Calculated properties

Crystal  Space group  Functional  Remark  Volume [Å³ per atom]  measured
Hg3S2Se  Cm  PBEsol  -  26.5  -
BiSbSeTe2  P2/m, #10  PET-OMat-S+D3(BJ) (machine-learned potential)  -  30.7  -
PtCuAl4  I422  SevenNet-0 (machine-learned potential)  -  15.7  -
BaGa2As2  P21/c, #14  CHGNet 0.3.0 (machine-learned potential)  -  27.4  volume 25.62 Å³/atom (200 K, diffraction)
In3GaSbP3  Amm2, #38  PBEsol  -  26.1  -
SiO2  I41/amd, #141  rigid-ion Morse (force field)  doubtful: it relaxed to a cell whose proportions differ from the given one's by over 8%  9.0  SiO2 (P3221): volume 12.56 Å³/atom (diffraction)
NbReSi  P-62m, #189  CHGNet 0.3.0 (machine-learned potential)  -  15.2  -
InGaAlN3  P21, #4  PBEsol  -  12.2  -